Benchmark for Zr3Si (P42/n)

### Lattice constant a
| source | value | notes |
|---|---|---|
| r2SCAN | 11.03 Å | calculated |
| experiment | 11.01 Å | - |

### Formation energy
| source | value | notes |
|---|---|---|
| PBEsol | -0.615 eV/atom | calculated |
| MACE-MPA-0 (machine-learned potential) | -0.562 eV/atom | calculated |
| r2SCAN | -0.596 eV/atom | calculated |
| PET-MAD-S 1.6 (machine-learned potential) | -0.613 eV/atom | calculated |
| r2SCAN+D3(BJ) | -0.629 eV/atom | calculated |
| r2SCAN+rVV10 | -0.606 eV/atom | calculated |
| experiment | -52 kcal/mol, or -0.564 eV/atom | formation enthalpy, single crystal, 298.15 K |

### Lattice constant c
| source | value | notes |
|---|---|---|
| r2SCAN | 5.444 Å | calculated |
| experiment | 5.45 Å | Ti3P type |